crystal; space group; case; method; remark; result; measured
Ba2CdH6; I4/mmm; -; DFT-PBEsol; -; average electron effective mass 0.43 mₑ; -
Fe4CoPd2Ni; I4/mmm, no. 139; -; hybrid DFT (HSE06); -; theoretical electronic band gap 0.00 eV; -
Mg2LaAs2; P-3m1, no. 164; biaxially strained by +3% in the (0001) plane; DFT (r2SCAN); doubtful; strain energy E_s 14.62 meV atom⁻¹; -
Sc2Sb2STe5; -; freestanding sheet; DFT (LDA); doubtful: it includes the strain energy of another functional's geometry; E_f -0.73 eV atom⁻¹; -
AgInSeTe; R3m; -2.4% biaxial strain in the (0001) plane; WC; doubtful; ⟨v_F⟩ 3.256 10⁵ m/s; -
AgCu2; Cmcm; -; MACE-MPA-0 (machine-learned potential); -; volume 14.1 Å^3/atom; -
In6N3As2Sb; Cm, no. 8; -; PET-MAD-S 1.6 (machine-learned potential); -; Debye temperature (elastic) 264.9 K; -
MgIrLi2; P4/mmm, no. 123; -; HSE03; doubtful: it includes the strain energy of another functional's geometry; energy difference ΔE with respect to the I4/mmm phase 22.62 meV atom⁻¹; -
Sb8Te3; R-3m; -; r²SCAN+rVV10; -; E_f -0.05 eV atom⁻¹; -
HfWS2Se2; Cm; -; rVV10; -; bulk modulus B 42 GPa; -
chalcopyrite silver aluminium telluride; -; -; optPBE-vdW; -; volume 31.8 Å^3/atom; volume = 29.31 Å³/atom (diffraction)
weberite-type La3NbO7; Pnma, no. 62; biaxially strained by +2.4% in the (100) plane; optPBE-vdW; -; direction-averaged hole mass m_h (harmonic mean) 2.874 mₑ; -
rutile germanium oxide; -; -; DFT (r2SCAN); -; "c33 577.5 GPa; c44 159.1 GPa; Poisson's ratio (Hill) 0.252; speed of sound (longitudinal, polycrystalline) 8.592 km s⁻¹; transverse sound velocity v_t of the polycrystalline aggregate 4.951 km s⁻¹; Debye temperature (elastic) 777.0 K"; C33 = 599.4 GPa (rutile structure, 298 K), C44 = 161.5 GPa (single crystal, ultrasonics), Poisson's ratio = 0.256 (rutile, 293 K, Hill average of single-crystal elastic constants, ultrasonic pulse), longitudinal speed of sound = 8.56 km/s (rutile, 298 K), transverse speed of sound = 4.9 km/s (rutile, 298 K), Debye temperature = 870 K (tetragonal)
V3InN; Cmcm, no. 63; -; hybrid DFT (HSE06); -; volume 13.4 Å^3/atom; -
MgAl2O4 spinel; Fd-3m; +1.5% uniaxial strain along [111]; DFT (r2SCAN); -; volume 9.5 Å^3/atom; unstrained MgAl2O4 (Fd-3m): volume = 9.45 Å³/atom (diffraction)
PdAg; P2_1/m, no. 11; cell parameters taken from AuAg; EAM (force field); -; "Hill-averaged shear modulus G_H 25.38 GPa; isotropic Young's modulus in the Voigt–Reuss–Hill (VRH) scheme 69.51 GPa; Poisson's ratio (Hill) 0.369; speed of sound (longitudinal, polycrystalline) 3.406 km s⁻¹; transverse sound velocity v_t of the polycrystalline aggregate 1.551 km s⁻¹; Debye temperature (elastic) 203.0 K"; -
UCu2P2O10; C2/m; +1% biaxial strain in the (010) plane; DFT-PBEsol; -; theoretical electronic band gap 0.50 eV; -
Ca3Al3Sn2TaO14; P321, no. 150; -; r²SCAN0; -; theoretical lowest direct bandgap 5.943 eV; -
TiNi2Ga; P4/mmm, no. 123; -; DFT (r2SCAN); -; frequency of the lowest Γ-point optical mode (negative values denote imaginary frequencies) 144.3 cm^-1; -
Cd6MgZnS6Se2; Fmm2, no. 42; biaxially strained by +3.6% in the (010) plane; DFT (r2SCAN); -; volume 26.0 Å^3/atom; -
Zr3N4; Fd-3m; -; DFT-PBEsol; -; E_f -1.66 eV atom⁻¹; -
Mo5Ge3; I4/mcm; -2.25% uniaxial strain along [110], other dimensions held; HSEsol; -; N(E) within ~0.4 eV of E_F 0.492 states/eV per atom; -
Ga2TeSe2; P1, no. 1; +2.4% biaxial strain parallel to (001), zero out-of-plane strain; hybrid DFT (HSE06); -; theoretical lowest direct bandgap 1.954 eV; -
Ba2In2O5 (barium indium oxide); Ima2, no. 46; uniaxial [010] strain of +1%; DFT-PBEsol; -; theoretical lowest direct bandgap 0.981 eV; Ba2In2O5 (Ima2): optical gap = 2.94 eV (at an unstated temperature, by diffuse reflectance spectroscopy, on a polycrystal)
B19 MoRh; -; biaxially strained by +2% in the (100) plane; DFT (r2SCAN); -; "N(E) within ~0.2 eV of E_F 0.841 states/eV per atom; ⟨v_F⟩ 4.723 10⁵ m/s; strain energy E_s 17.97 meV atom⁻¹; mean in-plane stress (negative in compression) 9.555 GPa"; -
Li3SbSSe3; R3m, no. 160; -; DFT (r2SCAN); -; volume 31.3 Å^3/atom; -
TiNb2WCo2; I4mm; +3% biaxial strain in the (001) plane, other dimensions held; DFT-PBEsol; -; theoretical electronic band gap 0.00 eV; -
Mn4Ni5; I4/mmm, no. 139; biaxially strained by +3% in the (001) plane; GAM; not the ground state; "N(E) within ~0.2 eV of E_F 0.820 states/eV per atom; spin polarization ratio near the Fermi energy -44.74 %; largest local magnetic moment (spin contribution) 3.527 μ_B"; -
WMo5; P-3m1, no. 164; -; RPA@r²SCAN; -; E_f -0.01 eV atom⁻¹; -
Ti2S; P6_3/mmc, no. 194; cell parameters taken from Ti2Se; WC+SOC; -; N(E) within ~0.2 eV of E_F 0.853 states/eV per atom; -
2H-barium nickel trioxide; -; -; DFT (r2SCAN); -; direction-averaged hole mass m_h (harmonic mean) 2.061 mₑ; -
MnV2S2Se2; C2/m, no. 12; parallel spins; DFT (LDA); -; net magnetic moment μ 0.28 μB/atom; -